First-principles data

Compound & Symmetry & System & Method & Remark & Result & experiment \\
\hline
NbPt6In & P4/mmm & Ta substituting for Nb, 1 in 4 & GAM & doubtful: it includes the strain energy of another functional's geometry & substitution energy -0.25 eV & - \\
β-GaS & P63/mmc & - & GW (G0W0@r2SCAN) & - & calculated widest gap near the Fermi level 2.616 eV; calculated gap between filled and empty levels 2.616 eV & band gap 2.53 eV (beta polytype, hexagonal, 300 K, photomodulated reflectance) \\
Rh2B & Pnma & - & GGA-PBEsol & - & density of states within about 0.4 eV of the Fermi level 0.806 states/eV per atom & - \\
CsCl-type YAl & - & - & SCAN & doubtful & density of states within about 0.4 eV of the Fermi level 0.366 states/eV per atom & - \\
monoclinic FrGaS$_{2}$ & C2/c, #15 & (001) surface, 5.4 Å thin film & TASK & - & electron affinity 0.69 eV & - \\
D022 NbPd$_{3}$ & - & - & MS-PBEl & - & density of states within about 0.4 eV of the Fermi level 0.475 states/eV per atom & - \\
monoclinic BaLaAuTe$_{3}$ & P2$_{1}$/m, #11 & neutral Ba-on-La antisite defect, 24-atom simulation cell & PBEsol+D3(BJ) & - & calculated gap between filled and empty levels 0.000 eV & - \\
tetragonal Hg4SSeTe2 & I-42m & point defect Hg_S^×, 32-atom cell, from the pure elements & mBEEF & doubtful: it includes the strain energy of another functional's geometry & defect formation energy 1.37 eV & - \\
rhombohedral SnSi$_{6}$C$_{7}$ & R3, #146 & N-on-C substitution (next to 3 Si), with 14.3% nitrogen & r²SCAN & - & calculated widest gap near the Fermi level 1.957 eV; calculated gap between filled and empty levels 0.000 eV & - \\
rhombohedral Ta$_{2}$Cr$_{2}$O$_{11}$ & R-3m, #166 & sheet, 1L & r2SCAN+D3(BJ) & - & mean distance to the nearest neighbour 1.715 Å; height between the outermost atoms 8.788 Å; lattice constant a 5.519 Å & - \\
tetragonal CuAl$_{8}$ & I4/mmm, #139 & - & GGA-PBEsol & - & elastic constant C33 150.6 GPa; elastic constant C44 48.24 GPa; Poisson's ratio (Hill average) 0.279; longitudinal speed of sound in a polycrystal 6.786 km/s; transverse speed of sound in a polycrystal 3.755 km/s; elastic Debye temperature 499.5 K & - \\
orthorhombic V$_{3}$Pt$_{4}$Ni & Pmmm, #47 & neutral missing Pt atom (next to 4 Ni, 4 Pt and 4 V), relative to the pure elements, supercell of 32 atoms & OFR2 & doubtful: it includes the strain energy of another functional's geometry & defect formation energy 2.72 eV & - \\
rhombohedral MgAg$_{3}$In$_{3}$ & R-3, #148 & - & HSE & doubtful: it includes the strain energy of another functional's geometry & energy of formation -0.10 eV per atom & - \\
cubic AgSnSb & F-43m, #216 & - & GGA-PBEsol & without LO-TO splitting & top optical phonon 112 cm⁻¹ & - \\
hexagonal Ca$_{2}$Mg$_{3}$Ag & P6$_{3}$/mmc, #194 & Pb-on-Ag substitution, 1 out of 6 & vdW-DF3-opt2 & - & density of states within about 0.4 eV of the Fermi level 0.610 states/eV per atom & - \\
cubic Ti$_{3}$Ga & Pm-3m, #221 & (111) surface, 11.5 Å thin film & r2SCAN+SOC & - & calculated band gap 0.00 eV & - \\
monoclinic Hf$_{2}$WTiTe$_{8}$ & C2/m, #12 & - & rev-vdW-DF2 & - & density of states within about 0.4 eV of the Fermi level 0.551 states/eV per atom & - \\
hexagonal Ni$_{2}$Ge & P-62m, #189 & Al-on-Ge substitution (site 1 of 2), 1 out of 9 & SCAN+rVV10 & - & density of states within about 0.4 eV of the Fermi level 0.562 states/eV per atom & - \\
Sc4Au3Ge & R-3m & (10-10) surface, 4.1 Å film & HSE & doubtful: it includes the strain energy of another functional's geometry & surface energy 1.29 J/m² & - \\
rhombohedral Pd$_{2}$AuSi$_{4}$ & R-3m, #166 & Ge-on-Si substitution (7-fold site), 1 out of 28 & MACE-MPA-0 (machine-learned potential) & - & substitution energy 0.15 eV & - \\
thortveitite-type Y$_{2}$Si$_{2}$O$_{7}$ & - & - & HSE & - & lattice constant a 6.863 Å; lattice constant b 8.997 Å; lattice constant c 4.737 Å; β of the conventional cell 101.9 ° & a = 6.873, b = 8.97, c = 4.718 Å (298 K, on the paper's own axes) \\
K$_{2}$NaGaAs$_{2}$ & - & (010) film, roughly 7 angstroms thick & HISS & - & calculated band gap 1.44 eV & - \\
tetragonal Sc$_{5}$Pd$_{4}$Au & P4/mmm, #123 & (101) surface, 12.8 Å thin film & r²SCAN & - & mean distance to the nearest neighbour 2.762 Å; distance between the film's outermost nuclei 12.05 Å; shortest distance between two atoms 2.691 Å & - \\
monoclinic Pt$_{6}$Te$_{7}$I & Cm, #8 & dopants on nearby sites & HISS & - & density of states within about 0.4 eV of the Fermi level 0.243 states/eV per atom & - \\
tetragonal Ti$_{2}$Ru$_{3}$Ni$_{2}$Al$_{3}$ & P4mm, #99 & - & PET-OMat-S (machine-learned potential) & - & bulk modulus 180 GPa & - \\
triclinic Sc$_{3}$S$_{4}$ & P-1, #2 & Cl-on-S substitution (4-fold site), 1 out of 16 & r2SCAN+D3(BJ)-ATM & - & substitution energy 0.28 eV & - \\
TiTaN & P3m1 & - & DFT-LDA & - & density of states within about 0.4 eV of the Fermi level 0.355 states/eV per atom & - \\
sodalite-type Mg$_{4}$P$_{6}$N$_{12}$S & - & Sb-on-Mg substitution, 1 out of 8 & BLYP & - & net spin moment of the cell 0.999 μB; largest spin moment on one atom 0.313 μB & - \\
trigonal MgScIr$_{2}$Ga$_{2}$ & P-3m1, #164 & - & GGA-PBEsol & - & elastic constant C33 134.8 GPa; elastic constant C44 67.01 GPa; Poisson's ratio (Hill average) 0.290; longitudinal speed of sound in a polycrystal 4.486 km/s; transverse speed of sound in a polycrystal 2.440 km/s; elastic Debye temperature 325.6 K & - \\
Ag2CdSnS4 & Pmn21 & Ta substituting for Sn, 1 in 4 & HSE & - & calculated widest gap near the Fermi level 1.697 eV; calculated gap between filled and empty levels 0.000 eV & - \\
Sr4Sb2N & I4/mmm & (100) surface, 5.0 Å film & r²SCAN & - & mean distance to the nearest neighbour 2.789 Å; distance between the film's outermost nuclei 3.266 Å; shortest distance between two atoms 2.504 Å & - \\
hexagonal Zr$_{6}$BSb$_{2}$ & P-62m, #189 & - & r²SCAN & - & energy of formation -0.70 eV per atom & - \\